GeS2 (P63/mmc); DFT (LDA); cell volume per atom 17.4 Å3/atom [experimental value: GeS2 (I-42d): volume 22.88 Å³/atom (diffraction)]
Li4SrTe2Br2 (P4/mmm); SevenNet-0+D3(BJ) (machine-learned potential); cell volume per atom 27.5 Å3/atom
Pb3HfSn2O9 (P4/mmm), at 10 GPa; SevenNet-0 (machine-learned potential); cell volume per atom 13.4 Å3/atom
Al2TaSbO8 (P2); PET-OMAD-S (machine-learned potential); cell volume per atom 10.1 Å3/atom
MgZn3O4 (Cm), at 2.5 GPa; DFT (LDA); cell volume per atom 11.3 Å3/atom
WMoNi6 (P-6m2); EAM (force field); cell volume per atom 11.8 Å3/atom
LiFeP (P4/nmm), +3% uniaxial strain along [001]; vdW-DF2; cell volume per atom 14.4 Å3/atom
Fe5Co3B4 (Cm), -0.8% biaxial strain in the (010) plane; DFT (LDA); cell volume per atom 8.2 Å3/atom
In3GaSe2S2 (P3m1); PET-OMat-S+D3(BJ) (machine-learned potential); cell volume per atom 26.6 Å3/atom
CaAg4Bi2 (R-3m); DFT-PBE; cell volume per atom 23.8 Å3/atom
In2PSb (R3m); PET-OMAD-S (machine-learned potential); cell volume per atom 29.8 Å3/atom
VPtNi (Imm2), uniaxial strain ∥ [100]: -2%; DFT-PBEsol; cell volume per atom 12.5 Å3/atom
PbZn4Se5 (R3m); r²SCAN+rVV10+SOC; cell volume per atom 24.9 Å3/atom
ZrWSi4 (Amm2); PET-OMat-S (machine-learned potential); cell volume per atom 15.4 Å3/atom
IrCuAl6 (P-6m2), at 3 GPa; PET-OMat-S (machine-learned potential); cell volume per atom 15.3 Å3/atom
tetragonal BaO2, (100) in-plane biaxial strain of +0.8%; DFT-PBEsol; cell volume per atom 16.2 Å3/atom [experimental value: unstrained BaO2 (I4/mmm): volume 16.33 Å³/atom (diffraction)]